Computed values

Crystal  Symmetry  System  Method  Remark  Result  expt.
EuTh2As2  Pnma  -  r²SCAN  -  maximum on-site magnetic moment 6.86 Bohr magnetons; μ0M 0.00 T; unsigned degree of spin polarisation at EF 0.0 %; energy advantage of parallel spin alignment over the best alternative arrangement -42 meV per magnetic atom  -
Ti3In  I4/mmm  -  r²SCAN  -  calculated Eg 0.00 eV  -
Sr2Mn3AsP3  Imm2  -  r²SCAN  -  magnetic moment 0.00 Bohr magnetons per atom  -
PbSe  R-3  -  GGA-PBE  -  crystal density 6.94 g cm⁻³; energy above the lowest-energy combination of other phases 102 meV atom⁻¹; E_coh per atom 3.25 eV atom⁻¹  PbSe (Fm-3m): cohesive energy 523 kJ/mol (heats of formation); PbSe (cubic, Fm-3m): density 8.15 g/cm³
Ca2Y2S5  P4/m  -  r2SCAN+rVV10  the crystal is unstable  ΔE_rxn for S(s) loss 1.13 eV per S atom  -
LuUO4  P4/mmm  -  GGA-PBEsol  -  V/N 12.1 Å³ per atom  -
KTmS2  R-3m  -  HSE  4f moments left out  magnetic moment 0.00 Bohr magnetons per atom  -
Li4OI2  P-6  -  GGA-PBE  -  crystal density 3.26 g cm⁻³; energy above the lowest-energy combination of other phases 104 meV atom⁻¹; E_coh per atom 3.13 eV atom⁻¹  -
CoBe3  P3m1  -  r²SCAN  -  formation energy from the elements -0.18 eV atom⁻¹  -
NaLaTi2O6  Imm2  -  r²SCAN  -  magnetic moment 0.00 Bohr magnetons per atom  -
Ir2S3  Pbcn  non-spin-polarized  r²SCAN  -  formation energy from the elements -0.51 eV atom⁻¹  Ir2S3 (Pbcn): formation enthalpy -234 kJ/mol
CaBeC  Pnma  -  r²SCAN  -  crystal density 2.45 g cm⁻³; E_coh per atom 4.67 eV atom⁻¹  -
YNiC  P4_2/mmc  -  r²SCAN  -  crystal density 5.85 g cm⁻³; energy above the lowest-energy combination of other phases -37 meV atom⁻¹; E_coh per atom 5.94 eV atom⁻¹; DOS at EF 0.36 per eV per atom  -
Sr4Zn2Sn3N8  P-3m1  -  r2SCAN+rVV10  -  bulk elastic modulus 141 GPa  -
LiAu5O8  P-4m2  -  r²SCAN  -  magnetic moment 0.00 Bohr magnetons per atom  -
NaBO2  P2_1/c  -  HSE  -  calculated smallest direct gap 6.05 eV  -
Ac4Te5Se  P2_1/m  -  HSE  -  calculated smallest direct gap 1.01 eV  -
NaRuIrO6  P312  -  HSE  -  magnetic moment 0.00 Bohr magnetons per atom  -
Fe7Pt  Im-3m  -  r²SCAN  -  V/N 12.4 Å³ per atom  -
CaH(BH4)  R3  -  r²SCAN  -  magnetic moment 0.00 Bohr magnetons per atom  -
Mg3Pd3Sn4  Im-3m  -  r²SCAN  -  formation energy from the elements -0.43 eV atom⁻¹  -
Cr5GaGe2  I4/mcm  -  r²SCAN  -  magnetic moment 0.00 Bohr magnetons per atom  -
Si2B7N9  R3m  -  GGA-PBE  -  V/N 11.7 Å³ per atom  -
Sr3La2Sb3  P6_3/mcm  -  GGA-PBE  -  magnetic moment 0.00 Bohr magnetons per atom  -
BaVF6  P-1  -  r2SCAN+U  the magnetic order is undecided  magnetic moment 0.12 Bohr magnetons per atom  -
Li4Co5O10  C2/m  -  r2SCAN+U  -  maximum on-site magnetic moment 1.02 Bohr magnetons; μ0M 0.00 T; energy advantage of parallel spin alignment over the best alternative arrangement -15 meV per magnetic atom  -
Li3Co2O5  P-1  -  r2SCAN+U  -  formation energy from the elements -1.68 eV atom⁻¹  -
FeCo4NiPt2  P4/mmm  -  r²SCAN  -  crystal density 12.50 g cm⁻³; energy above the lowest-energy combination of other phases 69 meV atom⁻¹; E_coh per atom 5.05 eV atom⁻¹; DOS at EF 0.78 per eV per atom  -
NaCaLaSb2  P3m1  -  r²SCAN  -  magnetic moment 0.00 Bohr magnetons per atom  -
LiMgPd2  Fm-3m  -  GGA-PBE  -  formation energy from the elements -0.61 eV atom⁻¹  -
tetragonal Fe2As  -  -  GGA-PBE  -  V/N 12.8 Å³ per atom  volume 13.10 Å³/atom (diffraction)
Na2SnO3  C2/m  -  GGA-PBE  -  magnetic moment 0.00 Bohr magnetons per atom  -